DFT results

We ran r2SCAN+rVV10 on the (101̄) facet of Ti₃SnO₈ (P2) and found that its semilocal electron affinity χ = E_vac − EC is 5.77 eV and its ionization potential (semilocal DFT) is 8.64 eV. When the (0001) surface of Rb2Sn2O3 (R-3m) is calculated with r2SCAN+rVV10, the semilocal electron affinity χ = E_vac − EC is 1.31 eV and the ionization potential (semilocal DFT) is 2.44 eV. We ran r2SCAN+rVV10 on the (111) facet of In₄SeS₅ (Pmmn) (remark: about 0.6 eV more on a face of like energy; a learned potential puts a cut that couldn't be used 0.05 J/m² lower; the crystal distorts in a learned potential) and found that its semilocal electron affinity χ = E_vac − EC is 5.48 eV and its ionization potential (semilocal DFT) is 6.28 eV. When the (101̄4) facet of α-lithium aluminium oxide is calculated with r2SCAN+rVV10, the semilocal electron affinity χ = E_vac − EC is -1.58 eV and the ionization potential (semilocal DFT) is 6.31 eV. We ran r2SCAN+rVV10 on the (010) facet of wolframite nickel tungsten oxide and found that its semilocal electron affinity χ = E_vac − EC is 4.25 eV and its ionization potential (semilocal DFT) is 6.40 eV. When the (010) facet of Mg₂CdS₃ (Cc) is calculated with r2SCAN+rVV10, the semilocal electron affinity χ = E_vac − EC is 3.68 eV and the ionization potential (semilocal DFT) is 6.77 eV. We ran r2SCAN+rVV10 on the (100) facet of tetragonal lanthanum orthovanadate (I4₁/amd) and found that its semilocal electron affinity χ = E_vac − EC is 4.17 eV and its ionization potential (semilocal DFT) is 7.59 eV. We ran r2SCAN+rVV10 on the (001) facet of TlNdTe₄ (P4/nbm) (remark: 4f levels left out) and found that its semilocal electron affinity χ = E_vac − EC is 3.46 eV and its ionization potential (semilocal DFT) is 3.74 eV. When the (001) facet of K₃Mg₂F₇ (I4/mmm) is calculated with r2SCAN+rVV10, the semilocal electron affinity χ = E_vac − EC is -0.74 eV and the ionization potential (semilocal DFT) is 6.93 eV. We ran r2SCAN+rVV10 on the (101̄) facet of Ge₂SiSe₆ (C2/c) (remark: about 0.4 eV less on a face of like energy) and found that its semilocal electron affinity χ = E_vac − EC is 4.61 eV and its ionization potential (semilocal DFT) is 6.31 eV. We ran r2SCAN+rVV10 on the (101̄4) facet of calcite-type gallium orthoborate and found that its semilocal electron affinity χ = E_vac − EC is 3.40 eV and its ionization potential (semilocal DFT) is 8.51 eV. We ran r2SCAN+rVV10 on the (010) facet of germanium(II) selenide (GeSe) (Cmcm) (remark: the crystal distorts in a learned potential) and found that its semilocal electron affinity χ = E_vac − EC is 3.98 eV and its ionization potential (semilocal DFT) is 4.46 eV. In the lab, GeSe (Pnma) shows an electron affinity of 4.27 eV (ionisation energy less the band gap). In the lab, GeSe (orthorhombic (GeS-type, Pnma)) shows an ionisation energy of 5.47 eV (photoemission). We ran r2SCAN+rVV10 on the (010) facet of BaMg₂S₃ (Immm) and found that its semilocal electron affinity χ = E_vac − EC is 2.89 eV and its ionization potential (semilocal DFT) is 5.21 eV. We ran r²SCAN on the (100) facet of barium polonide (BaPo) (Fm3̄m) and found that its semilocal electron affinity χ = E_vac − EC is 2.58 eV and its ionization potential (semilocal DFT) is 4.40 eV. We ran r2SCAN+rVV10 on the (011̄) facet of Rb₂PbO₂ (P1̄) and found that its semilocal electron affinity χ = E_vac − EC is 1.18 eV and its ionization potential (semilocal DFT) is 3.31 eV. When the (110) surface of NbFeSb (F-43m) is calculated with r2SCAN+rVV10, the semilocal electron affinity χ = E_vac − EC is 3.61 eV and the ionization potential (semilocal DFT) is 4.35 eV.